DFT-r2SCAN gives Pb2HfTiO6 (space group P4mm) (-1.5% biaxial strain in the (100) plane) a volume of 13.3 Å³ per atom.

HSE06@PBE gives YNbO₄ (space group P2₁/c, monoclinic) (-1.5% biaxial strain in the (100) plane, other dimensions held) a calculated band gap of 4.23 eV. Experimentally, unstrained YNbO4 (C2/c) has an optical gap of 4.3 eV (luminescence excitation spectrum).

DFT-r2SCAN gives SnWO₅ (space group I4mm, tetragonal) a mean electron mass of 1.34 electron masses.

DFT-r2SCAN predicts that fluorite-type NiSi₂ (at 3 GPa) has a lowest optical phonon at the zone centre (negative if imaginary) of 329.8 cm⁻¹.

DFT (LDA) predicts that zinc-blende InSb (space group F4̄3m, cubic) has a bulk modulus of 46 GPa. When InSb (F-43m) is measured, the bulk modulus is 47 GPa (zincblende).

PET-OMat-S (machine-learned potential) gives Ti2W2VN5 (space group I4mm) a lowest optical phonon at the zone centre (negative if imaginary) of -94.57 cm⁻¹.

DFT (LDA) gives HfSi (space group Cmmm, orthorhombic) (started as Amm2) a density of states within about 0.4 eV of the Fermi level of 0.519 states/eV per atom.

DFT-r2SCAN predicts that B1 InN has a volume of 12.6 Å³ per atom. Measurements on InN (P63mc) find a volume of 15.39 Å³/atom (diffraction).

DFT (LDA) gives 3C-SiC (+3% biaxial strain in the (110) plane) a calculated smallest direct gap of 4.048 eV. In the lab, unstrained SiC (3C, F-43m) shows a smallest direct gap of 5.8 eV (X5v-X1c critical point transition, assigned with band calculation, reflectivity).

Stillinger-Weber (force field) gives a 2D sheet of WS₂ (+2.4% biaxial strain in its plane) an energy relative to the unstrained cell of 14.69 meV/atom and a mean in-plane stress, positive in tension of 3.324 N/m.

DFT-PBE gives Ni (space group Fm3̄m, cubic) a density of states within about 0.2 eV of the Fermi level of 1.694 states/eV per atom, a mean Fermi velocity of 2.796 10⁵ m/s, a spin polarisation near the Fermi level of -79.90 %, a shear modulus (Hill average) of 94.54 GPa, a Young's modulus (Hill average) of 244.4 GPa and an elastic constant C11 of 274.9 GPa. Experimentally, it has a shear modulus of 80 GPa, a Young's modulus of 210 GPa (fcc) and a C11 of 250 GPa (rounded values).

DFT-PBEsol gives TiW (space group Cmmm, orthorhombic) (+1% biaxial strain in the (001) plane) (remark: without LO-TO splitting) a top optical phonon of 234 cm⁻¹.

PW91+SOC predicts that Sn₂GeSi (space group P3m1, trigonal) (remark: doubtful: it includes the strain energy of another functional's geometry) has an energy of formation of 0.11 eV per atom.

DFT-r2SCAN gives PbH₂GeO₄ (space group I4̄2d, tetragonal) (at 6 GPa) a calculated smallest direct gap of 4.561 eV.

DFT (LDA) predicts that Cu₃In (space group P3̄m1, trigonal) (at 4 GPa) has a lattice constant a of 2.766 Å, a lattice constant c of 8.113 Å, a density of 9.438 g/cm³, a mean distance to the nearest neighbour of 2.511 Å, a shortest distance from Cu to its first shell of neighbours of 2.439 Å and a longest distance from Cu to its first shell of neighbours of 2.766 Å.

GW (G0W0 from PBE) gives Al₄Se₃S (space group P3m1, trigonal) (+1.6% biaxial strain in the (0001) plane, other dimensions held) a calculated smallest direct gap of 3.017 eV.